First-principles data

crystal & symmetry & system & theory & remark & ω_max(Γ) [cm-1] & experimental value \\
\hline
inverse perovskite La3InN & - & -3% biaxial strain in the (001) plane, other dimensions held & optB88-vdW & without LO-TO splitting & 318 & - \\
cerium hexaboride & Pm-3m, cubic & -0.5% uniaxial strain along [111] & DFT-PBE & without LO-TO splitting & 1304 & unstrained CeB6 (Pm-3m): highest zone-centre phonon = 1271 cm⁻¹ (single crystal, 300 K, Raman scattering) \\
Na4HgSb2 & R-3m & - & WC & without LO-TO splitting & 206 & - \\
Li3LaBi2 & P-3m1, trigonal & +2% biaxial strain in the (0001) plane & PET-OMat-S (machine-learned potential) & without LO-TO splitting & 315 & - \\
ordered In0.5Ga0.5As & P3m1, trigonal & -0.5% biaxial strain in the (0001) plane & PET-OMat-S (machine-learned potential) & without LO-TO splitting & 230 & - \\
indium(II) selenide & Pnnm, orthorhombic & on the lattice of InS & MACE-MPA-0 (machine-learned potential) & without LO-TO splitting & 237 & unstrained InSe (gamma (layered), R3m): highest zone-centre phonon = 227 cm⁻¹ (Raman) \\
ordered Zr0.375Ti0.625Si & Pmm2, orthorhombic & - & PET-OMAD-S (machine-learned potential) & without LO-TO splitting & 395 & - \\
B2AsSb & P3m1, trigonal & -1.6% biaxial strain in the (0001) plane & DFT-PBE & without LO-TO splitting & 665 & - \\
CuIn5Se8 & F-43m & - & SevenNet-l3i5 (machine-learned potential) & without LO-TO splitting & 188 & - \\
WSeTe & - & sheet, -2% biaxial strain in its plane & DFT-PBEsol & without LO-TO splitting & 288 & - \\
ordered Ta0.5Nb0.5Al3 & Cmmm, orthorhombic & -0.75% biaxial strain in the (010) plane & MACE-MPA-0 (machine-learned potential) & without LO-TO splitting & 391 & - \\
K4ZnBiAs & R3m, rhombohedral & - & PET-OMAD-S (machine-learned potential) & without LO-TO splitting & 302 & - \\